Simulation summary

| crystal | symmetry | method | volume per atom [Å^3/atom] | lab value |
|---|---|---|---|---|
| LuIrB4 | No. 55 | r²SCAN | 9.9 | - |
| CdTe | No. 62 | r2SCAN+rVV10 | 35.6 | CdTe (F-43m): volume 34.01 Å³/atom (diffraction) |